Experiment gives CaMn2O4 (Pbcm) a = 3.149, b = 9.98, c = 9.66 Å (280 K, diffraction, on the paper's own axes). r2SCAN0 predicts that marokite (CaMn$_2$O$_4$) has a lattice parameter a of 3.139 angstrom, a lattice parameter b of 9.929 angstrom and a c of 9.636 angstrom.
Experimentally, Zn3As2 (P42/nmc) has a = 8.316, c = 11.76 Å (Zn3P2 type). vdW-DF2 predicts that zinc arsenide (P4$_2$/nmc) has a lattice parameter a of 8.778 angstrom and a c of 12.624 angstrom.
MS2 gives erbium chloride (C2/m) a lattice parameter a of 6.818 angstrom, a lattice parameter b of 11.785 angstrom, a c of 6.732 angstrom and an angle β between lattice vectors a and c of 109.05 degrees.
In experiments on BaTi4O9 (Pmmn), a = 3.794, b = 14.527, c = 6.293 Å (on the paper's own axes). r2SCAN+D3 predicts that barium tetratitanate (Pmmn) has a lattice parameter a of 3.778 angstrom, a lattice parameter b of 14.518 angstrom and a c of 6.300 angstrom.